Computed values

Within r2SCAN meta-GGA, Mo2N6TaW3 in P3m1 (+1.6% (0001) biaxial strain) is found to have a DOS within ~0.4 eV of EF of 0.504 states/eV per atom, a strain energy Es of 10.58 meV per atom and an average in-plane stress (tensile positive) of 10.20 GPa.
Within DFT (PBE), a 2D slab of Ge (remark: doubtful) is found to have a DOS within ~0.2 eV of EF of 0.184 states/eV per atom.
Within HSE06 hybrid DFT, ordered AlP0.375As0.625 in P2 is found to have a calculated minimum direct band gap of 2.140 eV.
Cu3PS4 in Pm (-0.8% (001) biaxial strain) was studied in DFT (PBEsol) (remark: doubtful), where its average in-plane stress (tensile positive) equals -1.441 GPa.
Within r2SCAN+rVV10, C2GeSn2 in R3m is found to have a DOS within ~0.2 eV of EF of 0.105 states/eV per atom.
Within DFT (PBEsol), Ge3Si7Sn2 in Cm is found to have a formation energy of 0.10 eV/atom.
Within r2SCAN meta-GGA, ScTaO4 in I-4m2 (+1.5% uniaxial strain along [100]) is found to have a mean atomic volume of 13.3 Å^3/atom.
Within PET-OMAD-S (machine-learned potential), O4TiW in Pmn2_1 (-1% (001) biaxial strain) is found to have a mean atomic volume of 10.6 Å^3/atom.
Within DFT-LDA, CuO3Si in Pmn2_1 (2 GPa) is found to have a mean atomic volume of 10.9 Å^3/atom. Experimentally, CuO3Si (R-3) at ambient pressure has a volume of 15.50 Å³/atom (diffraction).
Within DFT (PBE), AsBrCaMg in Pmm2 (1 GPa) is found to have an a-axis lattice constant of 4.627 Å, a cell parameter along the b axis of 4.758 Å, a lattice constant c of 5.803 Å, a density of 2.849 g/cm³, a mean nearest-neighbour (NN) spacing of 2.678 Å and a min. Ca–1NN distance of 2.809 Å.
L12 Fe3Pd was studied in DFT-LDA, where its formation energy equals 0.13 eV/atom.
Al5CuNiPt2 in P3m1 (3 GPa) was studied in DFT (PBE), where its DOS within ~0.2 eV of EF equals 0.513 states/eV per atom.
Within DFT (PBE), AlGaNP in Pmm2 (-1% (001) biaxial strain) (remark: doubtful) is found to have a DOS within ~0.2 eV of EF of 0.052 states/eV per atom.
ZrI4 in C2/c (-2.25% biaxial strain in the (001) plane, other dimensions held) was studied in PBE+D3(BJ), where its mean nearest-neighbour (NN) spacing equals 2.776 Å, its min. Zr–1NN distance equals 2.708 Å and its d_max from Zr to its first coordination shell equals 3.009 Å.
Within DFT (PBE), PbS2Zn in R-3m is found to have a density of 6.520 g/cm³, a mean nearest-neighbour (NN) spacing of 2.703 Å, an a-axis lattice constant of 3.896 Å, a lattice constant c of 19.57 Å and a mean distance d_avg of the 6 nearest atoms from the Pb site of 2.959 Å.
A 2D slab of GeMoO3 was studied in DFT (PBEsol), where its DOS within ~0.2 eV of EF equals 0.605 states/eV per atom.
Mg2CrBiO6 in Cmcm was studied in PBE+U, where its net magnetization equals 0.10 μB per atom.
Ge9Si in R3m (+2% uniaxial strain along [11-20], other dimensions held) was studied in DFT-LDA, where its mean nearest-neighbour (NN) spacing equals 2.423 Å, its min. Si–1NN distance equals 2.388 Å and its d_max from Si to its first coordination shell equals 2.433 Å.
Within PBE+D3, MgZnTe2 in P3m1 is found to have a formation energy of -0.63 eV/atom.
Within PET-MAD-S 1.6 (machine-learned potential), AlGa2N3 in P3m1 (+1% (0001) biaxial strain) (remark: without LO-TO splitting) is found to have a highest-frequency Γ mode without LO–TO splitting of 756 cm⁻¹.
rutile F2Mn in P4_2/mnm (+2.4% (001) biaxial strain) was studied in DFT (PBEsol) (remark: not the ground state), where its mean atomic volume equals 13.6 Å^3/atom. As measured, unstrained F2Mn (P42/mnm) has a volume of 13.11 Å³/atom (diffraction).
Within DFT (PBEsol), ordered Ge0.5Si0.5O2 in C2 is found to have a calculated E_gap of 4.04 eV.
YPtGa3 in I-4m2 was studied in WC, where its DOS within ~0.2 eV of EF equals 0.428 states/eV per atom.
HfMoN2 in P-3m1 (-1.5% (0001) biaxial strain) was studied in PET-OMat-S (machine-learned potential), where its mean atomic volume equals 10.9 Å^3/atom.
MgZn4O5 in R3m was studied in DFT (PBEsol), where its formation energy equals -1.72 eV/atom.
Within PET-OMat-S (machine-learned potential), orthorhombic Ba2Cu3LaO7 (-3% (001) biaxial strain) is found to have a mean atomic volume of 13.8 Å^3/atom.
Within DFT (PBEsol), I5La3Si in P-1 is found to have a formation energy of -1.46 eV/atom.
Cu5In3O4 in Cm (1.5 GPa) was studied in SCAN (remark: doubtful), where its DOS within ~0.4 eV of EF equals 0.187 states/eV per atom.
Within DFT (PBE), O6Pb2SnZr in P4/mmm (15 GPa) is found to have an a-axis lattice constant of 4.057 Å, a lattice constant c of 8.043 Å, a density of 9.036 g/cm³, a mean nearest-neighbour (NN) spacing of 2.178 Å and a mean distance d_avg of the 6 nearest atoms from the Zr site of 2.031 Å.
Within RPBE, Cd3HgS6Zn2 in Cm (+2.4% uniaxial deformation along [100]) is found to have an effective mass of electrons of 0.14 m_e.
Within r2SCAN+D3(BJ)-ATM, δ-MoN in P63mc (-1% uniaxial strain along [0001]) is found to have a mean atomic volume of 9.9 Å^3/atom. In the lab, unstrained MoN (P63mc) shows a volume of 10.01 Å³/atom (diffraction).
Sc2AlN3 in C2/m was studied in PET-OMAD-S (machine-learned potential), where its mean atomic volume equals 10.3 Å^3/atom.